DFT results

[PET-OMAD-S (machine-learned potential)] orthorhombic Pb3C2Ge (Cmc2_1, no. 36) (remark: without LO-TO splitting): highest zone-center phonon = 518 cm-1
[LDA] ZrSe2, nanosheet: mean distance to the nearest neighbour = 2.651 Å, height between the outermost atoms = 3.134 Å, lattice constant a = 3.705 Å, mean distance from the Se site to its 3 nearest neighbours = 2.651 Å
[r²SCAN] orthorhombic ordered InAs0.5Sb0.5 (Pmn2_1, no. 31): volume = 31.8 Å³/atom
[PET-OMAD-S (machine-learned potential)] orthorhombic Ta2NbC3 (Immm, no. 71): bulk modulus = 297 GPa
[GGA-PBE] ordered MoSe1.5Te0.5, nanosheet: calculated band gap = 1.32 eV
[GGA-PBE] hexagonal BeGa2P2S (P-6m2, no. 187): volume = 19.5 Å³/atom
[RPBE] In2Ga3ScN6 (P3m1): electron effective mass = 0.16 m_e
[WC] orthorhombic Si2GeO6 (C222, no. 21): formation energy = -2.25 eV/atom
[PET-MAD-S 1.6 (machine-learned potential)] Au2CdSiSe4 (I-4): volume = 25.1 Å³/atom
[rigid-ion Morse (force field)] GeSiO4 (P21/c), +2.4% biaxial strain in the (010) plane, other dimensions held: energy relative to the unstrained cell = 21.96 meV/atom, mean in-plane stress, positive in tension = 15.64 GPa
[HSE06@PBE] monoclinic Sn2TeO5 (C2/c, no. 15): calculated band gap = 1.99 eV
[LDA] LaBiGa2O6 (P4/mmm), at 12 GPa: calculated smallest direct gap = 2.944 eV
[GGA-PBEsol] θ-Al2O3 (C2/m, no. 12), +2% strain along the [001] axis, no transverse cell relaxation: electron effective mass = 0.37 m_e
[GGA-PBEsol] Mn3InC (Pm-3m), spins ferromagnetic: magnetic moment = 0.86 μB/atom
[PET-OMat-S (machine-learned potential)] Cd2Zn2S3Se (P3m1) (remark: without LO-TO splitting): highest zone-center phonon = 313 cm-1
[PET-OMat-S (machine-learned potential)] monoclinic Cs4Cr2S5 (Cm, no. 8): volume = 41.7 Å³/atom
[LDA+U] cubic BaSrMn2O6 (Fm-3m, no. 225) (remark: not the ground state; doubtful): density of states within about 0.2 eV of the Fermi level = 0.284 states/eV per atom, spin polarisation near the Fermi level = 25.47 %
[GGA-PBE] cubic La2O3 (Ia-3): volume = 18.5 Å³/atom [experiment: volume = 18.62 Å³/atom (diffraction)]
[GGA-PBEsol] beta-tin Si (I41/amd), +1.2% uniaxial strain along [110]: density of states within about 0.2 eV of the Fermi level = 0.355 states/eV per atom, mean Fermi velocity = 12.73 10⁵ m/s, energy relative to the unstrained cell = 1.038 meV/atom, uniaxial stress, positive in tension = 1.990 GPa
[LDA] 1T-HfS2 (P-3m1, no. 164): elastic constant C33 = 63.38 GPa, elastic constant C44 = 18.10 GPa, Poisson's ratio (Hill average) = 0.214
[r²SCAN] monoclinic VMn5O8 (C2/m, no. 12): magnetic moment = 0.36 μB/atom
[GGA-PBEsol] monoclinic Pb2Hg2Se3Te (Pm, no. 6): calculated band gap = 0.54 eV
[GGA-PBEsol] ZnSnBr6, nanosheet, in-plane strain: +4%, biaxial: calculated smallest direct gap = 2.068 eV
[GGA-PBE] orthorhombic MgF2 (Imma, no. 74), initial symmetry C2/m: calculated band gap = 6.40 eV [experiment: MgF2 (P42/mnm): band gap = 12.2 eV]
[WC] orthorhombic ordered Hf0.5Zr0.5Se2 (Cmmm, no. 65), cell parameters taken from HfVSe4: density of states within about 0.2 eV of the Fermi level = 0.105 states/eV per atom
[CHGNet 0.3.0 (machine-learned potential)] monoclinic Cu2GeS3, under biaxial strain of -1% in the (001) plane: energy relative to the unstrained cell = 0.624 meV/atom, mean in-plane stress, positive in tension = -0.583 GPa
[GGA-PBE] trigonal Sn2GeTe3 (P-3m1, no. 164), under biaxial strain of -1% in the (11-20) plane (remark: doubtful: so small a gap may close between the k-points): calculated band gap = 0.07 eV
[GGA-PBE] orthorhombic ordered AuGa0.5Al1.5 (Pmmm, no. 47): density of states within about 0.2 eV of the Fermi level = 0.391 states/eV per atom
[GGA-PBEsol] cubic Ru2Hg2O7 (Fd-3m, no. 227): density of states within about 0.4 eV of the Fermi level = 0.677 states/eV per atom
[r²SCAN] monoclinic MgBi2SnO6 (Cm, no. 8), at 2.5 GPa: calculated band gap = 3.14 eV
[GGA-PBE] cubic Co3NiFe4 (Im-3m, no. 229), ε_[001] = -3%, uniaxial: density of states within about 0.2 eV of the Fermi level = 1.028 states/eV per atom, spin polarisation near the Fermi level = -70.81 %, largest spin moment on one atom = 2.768 μB, energy relative to the unstrained cell = 1.987 meV/atom, uniaxial stress, positive in tension = -2.364 GPa
[rigid-ion Morse (force field)] low clinoenstatite MgSiO3, ε_[100] = +1.2%, uniaxial: volume = 10.8 Å³/atom [experiment: unstrained MgSiO3 (P21/c): volume = 10.39 Å³/atom (diffraction)]